Calculated properties

With r²SCAN, we obtain for Ba4Ir3TaO12 in R-3m a root-mean-square displacement of barium along the c axis at 298 K of 0.091 Å, a √⟨u_⊥c²⟩ of Ba at 298 K of 0.081 Å, a root-mean-square displacement of iridium along the c axis at 298 K of 0.052 Å, a √⟨u_⊥c²⟩ of Ir at 298 K of 0.056 Å, a root-mean-square displacement of tantalum along the c axis at 298 K of 0.054 Å and a √⟨u_⊥c²⟩ of Ta at 298 K of 0.055 Å.
With r2SCAN and r2SCAN+rVV10, we obtain for GaAlTeS in P3m1 (remark: signs depend on the cell's orientation) an ionic contribution to the electro-optic coefficient r<sub>22</sub> of -0.10 pm/V, an ionic contribution to the electro-optic coefficient r<sub>51</sub> of 0.25 pm/V, an ionic contribution to the electro-optic coefficient r<sub>33</sub> of -0.17 pm/V and an ionic contribution to the electro-optic coefficient r<sub>13</sub> of -0.24 pm/V.
Calculations on α-Ti<sub>3</sub>AlC<sub>2</sub> with r²SCAN yield an upper limit of the phonon spectrum of 709 cm⁻¹, a ⟨ω<sub>ph</sub>⟩ of 388 cm⁻¹, a first-moment Debye temperature of 744 K, a largest frequency gap in the phonon band structure of 134 cm⁻¹, a ZPE of 72.1 meV/atom and an isochoric specific heat capacity (298 K) of 0.570 J g⁻¹ K⁻¹. In the lab, it shows a Debye temperature of 758 K (polycrystal, from elastic constants, ultrasonic pulse-echo).
With HSE06, we obtain for BiSc3(BO3)4 in R32 a high-frequency dielectric constant of 3.61, an optical index n of 1.90, a birefringence Δn of 0.087, an electronic zero-frequency reflectivity R(0) of 0.096 and an electronic polarizability of 24.4 Å³ per formula unit.